First-principles data

dicopper telluride (Cu2Te) (C2/m); r²SCAN+D3(BJ)-ATM; mean density of states in a window of roughly ±0.4 eV centred on EF: 0.225 states/eV per atom
bismuth oxytelluride (Bi2O2Te) (I4/mmm); DFT (PBEsol); mean density of states in a window of roughly ±0.4 eV centred on EF: 0.074 states/eV per atom
BiO8Sc2W (Cmmm), neutral bismuth antisite on the scandium site, 24-atom cell; r²SCAN+SOC; mean density of states in a window of roughly ±0.4 eV centred on EF: 0.041 states/eV per atom
V11Ru (C2/m), Hf substituting for V (site 3 of 5), 1 in 22; BEEF-vdW; mean density of states in a window of roughly ±0.4 eV centred on EF: 1.340 states/eV per atom
MoNbO4 (I-4m2), neutral niobium antisite on the molybdenum site, 30-atom cell; SOGGA11; mean density of states in a window of roughly ±0.4 eV centred on EF: 0.216 states/eV per atom
Sn3Ge2 (C2), Sb substituting for Sn (site 1 of 6), 1 in 18; DFT (PBEsol); mean density of states in a window of roughly ±0.4 eV centred on EF: 0.170 states/eV per atom
Al4Ir7RuTi4 (C2/m), close pair; DFT (PBEsol); mean density of states in a window of roughly ±0.4 eV centred on EF: 0.303 states/eV per atom; binding energy Eb of the defect pair (negative for attraction): 0.022 eV
HfN6Y5 (C2/m), neutral yttrium vacancy defect (site 1 of 3), 36-atom cell; DFT (PBEsol); mean density of states in a window of roughly ±0.4 eV centred on EF: 0.058 states/eV per atom
CoZn8 (P-62m); r2SCAN meta-GGA; mean density of states in a window of roughly ±0.4 eV centred on EF: 0.332 states/eV per atom; spin polarisation near the Fermi level: -30.23 %; largest atomic spin magnetic moment: 1.383 Bohr magnetons
AuLa2Pd4Sb3 (P-4m2), neutral antimony self-interstitial, 30-atom cell; HSE06 hybrid DFT; mean density of states in a window of roughly ±0.4 eV centred on EF: 0.331 states/eV per atom
Sr3NbAl2O9 (P-3m1), neutral Sr vacancy (site 2 of 2), 45-atom cell; DFT-LDA; mean density of states in a window of roughly ±0.4 eV centred on EF: 0.443 states/eV per atom
Ba2Pt3Si4Zn (P-4m2), neutral zinc antisite on the platinum site (5-fold site), 30-atom cell; GAM; mean density of states in a window of roughly ±0.4 eV centred on EF: 0.444 states/eV per atom
Al7Co (P2/m); revTPSS; mean density of states in a window of roughly ±0.4 eV centred on EF: 0.459 states/eV per atom
Co2Cu3Ni2 (Cm); r2SCAN meta-GGA; mean density of states in a window of roughly ±0.4 eV centred on EF: 0.742 states/eV per atom; spin polarisation near the Fermi level: -59.58 %; largest atomic spin magnetic moment: 1.870 Bohr magnetons
VMnIr2 (P4/mmm), Ni substituting for Ir, 1 in 16; r²SCAN+rVV10 (remark: doubtful); mean density of states in a window of roughly ±0.4 eV centred on EF: 0.821 states/eV per atom; spin polarisation near the Fermi level: -32.84 %; total magnetization of the cell: 15.34 Bohr magnetons; largest atomic spin magnetic moment: 3.227 Bohr magnetons
CoFeMn14 (P4/mmm), neutral manganese vacancy defect (site 4 of 5), 32-atom cell; r2SCAN meta-GGA (remark: doubtful: the cell may not be fully relaxed); mean density of states in a window of roughly ±0.4 eV centred on EF: 0.783 states/eV per atom; spin polarisation near the Fermi level: -47.87 %; total magnetization of the cell: 108.2 Bohr magnetons; largest atomic spin magnetic moment: 3.749 Bohr magnetons
Ag8Pd (I4/mmm), neutral silver self-interstitial, 27-atom cell; HISS (remark: doubtful); mean density of states in a window of roughly ±0.4 eV centred on EF: 0.173 states/eV per atom
L12 TiPd3 (Pm-3m); DFT (PBEsol); mean density of states in a window of roughly ±0.4 eV centred on EF: 0.842 states/eV per atom
L12 InPt3, bismuth at the platinum position, 8.33% Bi; HSE12; mean density of states in a window of roughly ±0.4 eV centred on EF: 0.212 states/eV per atom
GdIr2Ti2 (Fmmm); DFT (PBEsol); mean density of states in a window of roughly ±0.4 eV centred on EF: 1.004 states/eV per atom; spin polarisation near the Fermi level: -13.17 %; arithmetic mean of the Voigt and Reuss shear moduli: 35.50 GPa; VRH Young's modulus: 98.94 GPa; largest atomic spin magnetic moment: 7.091 Bohr magnetons; ν (Hill average): 0.393
ScSe8Zr4 (R-3m); HSEsol; mean density of states in a window of roughly ±0.4 eV centred on EF: 0.338 states/eV per atom
beta-niobium hemicarbide, lanthanum at the niobium position, 16.7% La; LAK; mean density of states in a window of roughly ±0.4 eV centred on EF: 0.574 states/eV per atom
PdAl (P213), Mg substituting for Al, 1 in 16; DFT (PBEsol); mean density of states in a window of roughly ±0.4 eV centred on EF: 0.302 states/eV per atom
Ir5Ta (Cmmm), neutral iridium vacancy defect (site 2 of 3), 36-atom cell; HSE06 hybrid DFT; mean density of states in a window of roughly ±0.4 eV centred on EF: 0.500 states/eV per atom
Hf2NbS8Zr (P3m1); rVV10; mean density of states in a window of roughly ±0.4 eV centred on EF: 0.251 states/eV per atom
HfZrN2 (P-6m2), Mo substituting for Zr, 1 in 9; HSE06 hybrid DFT; mean density of states in a window of roughly ±0.4 eV centred on EF: 0.212 states/eV per atom
CuSO4 (P-42c); mBEEF; mean density of states in a window of roughly ±0.4 eV centred on EF: 0.153 states/eV per atom; spin polarisation near the Fermi level: -62.84 %; largest atomic spin magnetic moment: 0.732 Bohr magnetons [experiment: CuSO4 (Pnma): ordered moment = 1 μB (powder, for Cu, neutron diffraction)]
Mo3S7SeTi (Pm), neutral sulfur vacancy defect (site 7 of 7), 24-atom cell; vdW-DF-cx; mean density of states in a window of roughly ±0.4 eV centred on EF: 0.416 states/eV per atom
C6TiZr5 (P-1), chlorine at the carbon position (next to 6 Zr), 1 in 18; DFT (PBEsol) (remark: doubtful: it relaxed to a cell whose proportions differ from the given one's by over 8%); mean density of states in a window of roughly ±0.4 eV centred on EF: 0.199 states/eV per atom
InMg2PtSr (I4mm); r2SCAN meta-GGA; mean density of states in a window of roughly ±0.4 eV centred on EF: 0.502 states/eV per atom
As2GeIn7N6 (P1), close pair; r2SCAN meta-GGA; mean density of states in a window of roughly ±0.4 eV centred on EF: 0.085 states/eV per atom
Sr3InO (Pm-3m); rSCAN; mean density of states in a window of roughly ±0.4 eV centred on EF: 0.641 states/eV per atom